DFT results

Q: What does HSE12s give for Ga4Al3AsSb6 (space group P1)?
A: The computed gap between filled and empty levels is 0.051 eV.

Task: estimate the GGA-PBEsol result for an Ir8Co(100) slab (space group I4/mmm, tetragonal) (16.1 Å slab).
Answer: mean distance to the nearest neighbour 2.616 Å, distance between the film's outermost nuclei 14.58 Å and shortest distance between two atoms 2.534 Å

Q: What does HISS give for a sheet of PbO (space group P63mc) (2 layers)?
A: The computed smallest direct gap is 3.420 eV and the hole mass (harmonic mean over directions) is 3.036 m_e.
Experiment gives bulk PbO (P4/nmm) a smallest direct gap of 2.84 eV (300 K, optical absorption).

Task: estimate the HISS result for a BaScAs(101) slab (space group P4/nmm, tetragonal) (15.9 Å slab).
Answer: computed band gap 0.00 eV

Q: What does rVV10 give for CuZnBi (space group Cmcm, orthorhombic)?
A: The volume is 21.1 Å³/atom.

Task: estimate the SevenNet-l3i5 (machine-learned potential) result for an In5N2P3(010) slab (space group Cm, monoclinic) (7.8 Å slab).
Answer: surface energy 0.58 J/m2

Task: estimate the r²SCAN result for CdZn2S3 (space group P31m, trigonal).
Answer: lattice constant a 6.787 Å and lattice constant c 6.436 Å

Q: What does optPBE-vdW give for RhNiSi2Ge2 (space group Cm, monoclinic)?
A: The density of states within about 0.4 eV of the Fermi level is 0.314 states/eV per atom.